DFT results

When undoped As2Te3 (monoclinic, C2/m) is measured, the band gap is 1.0 eV (0 K). HSE12s gives the Cd_Te defect (site 3 of 3) in monoclinic As2Te3 (1 in every 18 substituted) a calculated largest eigenvalue gap in the neighborhood of the Fermi level of 0.631 eV and a calculated ε(lowest unoccupied) − ε(highest occupied) of 0.631 eV.
r2SCAN50 gives MgZnSnO4 in Cm a calculated largest eigenvalue gap in the neighborhood of the Fermi level of 5.471 eV and a calculated ε(lowest unoccupied) − ε(highest occupied) of 5.471 eV.
In experiments on LaBr3 (P63/m), the band gap is 5.9 eV. HSE06 gives hexagonal LaBr3 in P63/m a calculated largest eigenvalue gap in the neighborhood of the Fermi level of 4.673 eV and a calculated ε(lowest unoccupied) − ε(highest occupied) of 4.673 eV.
HSE06 predicts that a neutral Ga vacancy (next to 3 P and 1 Sb) in Ga5P4Sb in I-4 (30-atom cell) has a calculated largest eigenvalue gap in the neighborhood of the Fermi level of 1.254 eV and a calculated ε(lowest unoccupied) − ε(highest occupied) of 0.000 eV.